## barium tetrafluorobromate (BaBr2F8) (I-4), neutral vacant F site (Va_F) (site 3 of 4), 44-atom supercell
HSEsol results
remark: doubtful
computed largest spacing between adjacent energy levels near the Fermi level: 2.691 eV

## KBa2O6I (R-3)
r²SCAN+D3(BJ)+SOC results
computed largest spacing between adjacent energy levels near the Fermi level: 3.800 eV
computed gap between the highest occupied and lowest unoccupied levels: 3.800 eV

## LiNbO3-type zinc metastannate
GW (G0W0 from HSE06) results
computed largest spacing between adjacent energy levels near the Fermi level: 3.676 eV
computed gap between the highest occupied and lowest unoccupied levels: 3.676 eV
observed: band gap = 3.4 eV

## tellurium tetraiodide (TeI4) (P-1), substitutional Se impurity at the I site (Se_I) (1-fold site), substitution level 1/24
DD-RSH-CAM results
computed largest spacing between adjacent energy levels near the Fermi level: 1.060 eV
highest spin moment of any atom: 0.434 μ_B

## AgTe3I (Pmna)
mBEEF results
computed largest spacing between adjacent energy levels near the Fermi level: 1.356 eV
computed gap between the highest occupied and lowest unoccupied levels: 1.356 eV

## Pb3S2Se (P4/mmm), neutral Se vacancy, 24-atom cell
r2SCAN results
computed largest spacing between adjacent energy levels near the Fermi level: 0.206 eV
computed gap between the highest occupied and lowest unoccupied levels: 0.206 eV

## NiSe2V2O10 (P-1), neutral native Ni interstitial (Ni_i), 30-atom supercell
r²SCAN+rVV10 results
computed largest spacing between adjacent energy levels near the Fermi level: 0.278 eV
computed gap between the highest occupied and lowest unoccupied levels: 0.278 eV

## cadmium tin phosphide chalcopyrite
HSEsol+SOC results
computed largest spacing between adjacent energy levels near the Fermi level: 1.052 eV
computed gap between the highest occupied and lowest unoccupied levels: 1.052 eV
observed: band gap = 1.23 eV (77 K, direct, A transition, photoluminescence)

## wurtz-kesterite copper zinc silicon sulfide, substitutional Sb impurity at the Si site (Sb_Si), substitution level 1/4
HISS results
computed largest spacing between adjacent energy levels near the Fermi level: 1.277 eV
computed gap between the highest occupied and lowest unoccupied levels: 0.964 eV
cell spin magnetic moment: 1 μ_B
highest spin moment of any atom: 0.167 μ_B
observed: undoped Cu2ZnSiS4 (orthorhombic, wurtzite-derived, Pmn21): band gap = 3.04 eV

## ordered Sc0.25In0.75N (R3m), substitutional S impurity at the N site (S_N) (site 2 of 4), substitution level 1/16
HSE06 results
computed largest spacing between adjacent energy levels near the Fermi level: 1.093 eV
computed gap between the highest occupied and lowest unoccupied levels: 0.000 eV

## lithium ruthenium oxide Li3RuO4 (P2/c), neutral vacant Li site (Va_Li) (site 1 of 3), 32-atom supercell
GW (G0W0 from r²SCAN) results
computed largest spacing between adjacent energy levels near the Fermi level: 1.393 eV
computed gap between the highest occupied and lowest unoccupied levels: 1.393 eV

## zincblende aluminum phosphide, substitutional Cl impurity at the P site (Cl_P), substitution level 1/27
PBE0-1/3 results
computed largest spacing between adjacent energy levels near the Fermi level: 2.467 eV
observed: undoped AlP (F-43m): band gap = 2.45 eV (300 K, indirect absorption edge)

## ferropseudobrookite (iron dititanate), substitutional P impurity at the O site (P_O) (next to 1 Fe and 3 Ti), substitution level 1/30
HSE06 results
remark: doubtful
computed largest spacing between adjacent energy levels near the Fermi level: 0.923 eV

## AsNbO4 (P2_1), neutral vacant O site (Va_O) (site 2 of 4), 24-atom supercell
HSE06 results
computed largest spacing between adjacent energy levels near the Fermi level: 2.228 eV
computed gap between the highest occupied and lowest unoccupied levels: 2.228 eV

## wolframite-type gallium tantalate, substitutional Pt impurity at the Ga site (Pt_Ga), doped with 12.5% platinum
PBEsol results
remark: doubtful
computed largest spacing between adjacent energy levels near the Fermi level: 1.659 eV
observed: undoped GaTaO4 (P2/c): band gap = 4.61 eV (powder, diffuse reflectance)

## scandium silver telluride ScAgTe2 (P-42_1m), neutral vacant Te site (Va_Te), 32-atom supercell
RS-DDH results
computed largest spacing between adjacent energy levels near the Fermi level: 0.909 eV
computed gap between the highest occupied and lowest unoccupied levels: 0.909 eV

## H3SBr (R3m), neutral vacant H site (Va_H), 35-atom supercell
HSE06+D3(BJ) results
computed largest spacing between adjacent energy levels near the Fermi level: 3.555 eV
computed gap between the highest occupied and lowest unoccupied levels: 1.876 eV
cell spin magnetic moment: 1 μ_B
highest spin moment of any atom: 0.320 μ_B

## HfSn2GeO8 (Immm)
HSE06 results
computed largest spacing between adjacent energy levels near the Fermi level: 3.299 eV
computed gap between the highest occupied and lowest unoccupied levels: 3.299 eV

## Pb3SSeTe (C2/m), substitutional P impurity at the S site (P_S), substitution level 1/6
optPBE-vdW results
computed largest spacing between adjacent energy levels near the Fermi level: 0.477 eV
computed gap between the highest occupied and lowest unoccupied levels: 0.000 eV

## magnesium zinc tungsten oxide Mg2ZnWO6 (R3), substitutional Sb impurity at the Mg site (Sb_Mg) (site 2 of 2), substitution level 1/8
AM05 results
computed largest spacing between adjacent energy levels near the Fermi level: 1.511 eV
computed gap between the highest occupied and lowest unoccupied levels: 0.000 eV

## In4Ga2P5As (Cm)
LDA results
computed largest spacing between adjacent energy levels near the Fermi level: 0.346 eV
computed gap between the highest occupied and lowest unoccupied levels: 0.346 eV

## B-Nb2O5 (C2/c), Al substituting for Nb, 1 in 8
HSE06 results
computed largest spacing between adjacent energy levels near the Fermi level: 2.445 eV
computed gap between the highest occupied and lowest unoccupied levels: 2.445 eV
cell spin magnetic moment: 2 μ_B
highest spin moment of any atom: 0.829 μ_B
observed: undoped Nb2O5 (phase not stated): band gap = 3.4 eV (approximate)

## Mo4SSe6Te (P3m1)
r²SCAN-L results
computed largest spacing between adjacent energy levels near the Fermi level: 0.327 eV
computed gap between the highest occupied and lowest unoccupied levels: 0.327 eV

## indium gallium aluminum antimonide In2Ga2Al3Sb7 (Imm2)
optB86b-vdW results
computed largest spacing between adjacent energy levels near the Fermi level: 0.332 eV
computed gap between the highest occupied and lowest unoccupied levels: 0.332 eV